DFT results

At the OFR2 level, ZrAuZn2 (P4/mmm) shows a formation energy from the elements of -0.30 eV/atom. According to PBEsol, Pd3In (Pm-3m) (remark: without LO-TO splitting) has a highest Γ-point phonon frequency of 205 cm⁻¹. According to r²SCAN, Ni4Mg3In5 (P-43m) (on the lattice of Pt4Mg3In5) has a density of states N(E) averaged over approximately EF ± 0.4 eV of 0.563 states/eV per atom. At the HSE06 level, AuMnSb (P4/nmm) (remark: not the ground state) shows a calculated Eg of 0.00 eV. According to HSE06, Na2HfBr2I4 (C2/m) has an average volume per atom of 40.8 Å3/atom. According to HSE06, BeHg3Te4 (I-42m) has a calculated Eg of 0.79 eV. According to MACE-MPA-0+D3(BJ) (machine-learned potential), ilmenite-type MgGeO3 (R-3) has an average volume per atom of 9.9 Å3/atom. When it is measured, the volume is 9.67 Å³/atom (diffraction). At the r²SCAN level, ordered CaAl0.5Ga1.5Te4 (Pm) shows a calculated Eg of 0.83 eV. At the PBEsol level, Ti3Ir2Si3 (P-62m) (on the lattice of Ti3Ir2Ge3) shows a mean distance to the closest neighbouring atom of 2.529 Å and an avg. NN distance at the Si site (10 neighbors) of 2.724 Å. At the r²SCAN+rVV10 level, ordered In0.8Al0.2As0.4Sb0.6 (Cm) (remark: doubtful: the gap is so narrow that the bands may be inverted) shows a hole effective mass (harmonic mean over directions) of 0.060 m0. According to SevenNet-l3i5 (machine-learned potential), SrAl2Ga2S7 (P-1) has a formation energy from the elements of -1.10 eV/atom. At the SevenNet-l3i5 (machine-learned potential) level, Sr2GaSn (Amm2) shows a G_Hill of 13.86 GPa, a VRH-averaged elastic modulus E of 35.96 GPa, a ν_VRH of 0.297, a polycrystalline longitudinal sound velocity of 3.261 km s⁻¹, a S-wave velocity of the polycrystalline material of 1.752 km s⁻¹ and a θD^el of 180.8 K.